Simulation summary

## BaGeAs (#187)
PET-MAD-S 1.6 (machine-learned potential) results
volume per atom: 28.6 Å^3/atom

## Y2Sc2Si2N (#139)
PBEsol results
volume per atom: 19.2 Å^3/atom

## Cd3ZnSe2Te2 (#38)
LDA results
volume per atom: 28.9 Å^3/atom

## NbRhPtZn (#22)
r2SCAN+D3(BJ)-ATM results
volume per atom: 14.8 Å^3/atom

## Mg2BiAsO6 (#63)
mBEEF results
volume per atom: 13.3 Å^3/atom

## BaPd2Zn2 (#69)
SOGGA11 results
volume per atom: 22.4 Å^3/atom

## MgTaPt2 (#123)
HSE06 results
volume per atom: 15.7 Å^3/atom

## V3Ta2WC6 (#99)
OFR2 results
volume per atom: 10.0 Å^3/atom

## Sr2SnO4 (#64)
PBEsol results
volume per atom: 14.8 Å^3/atom

## SrPt3Tl2 (#191)
PBEsol results
volume per atom: 21.2 Å^3/atom

## CaZnO2 (#141)
r2SCAN results
volume per atom: 11.9 Å^3/atom

## BaHBr2 (P2/m)
PBEsol results
volume per atom: 27.7 Å^3/atom

## Fe2AlB2 MAB phase
HSE06 results
volume per atom: 9.1 Å^3/atom
expt.: volume 9.28 Å³/atom (diffraction)

## Hf3ZrSn2 (#115), ε_biax = -1.5% in the (001) plane
SCAN+rVV10 results
volume per atom: 21.4 Å^3/atom

## Zr3W2 (I4/mmm)
PBEsol results
volume per atom: 19.1 Å^3/atom

## In2Ga2PAs3 (#156)
r2SCAN+D3(BJ)-ATM results
volume per atom: 24.6 Å^3/atom

## PdB (#63)
LDA results
volume per atom: 10.0 Å^3/atom

## ScRhCuSi2 (#119)
PBEsol results
volume per atom: 14.7 Å^3/atom

## A15 V3Ge (Pm-3n)
r2SCAN results
volume per atom: 13.3 Å^3/atom
expt.: volume 13.55 Å³/atom (diffraction)

## Ca2LaYZn2 (Pm)
SevenNet-0 (machine-learned potential) results
volume per atom: 29.3 Å^3/atom

## Ga4B3As7 (#160)
r2SCAN results
volume per atom: 18.8 Å^3/atom

## CdAl2SeTe3 (P1)
MACE-MPA-0 (machine-learned potential) results
volume per atom: 32.2 Å^3/atom

## GeSi5 (P3m1)
PBEsol results
volume per atom: 20.4 Å^3/atom

## In2CdF4 (#139)
rVV10 results
volume per atom: 17.4 Å^3/atom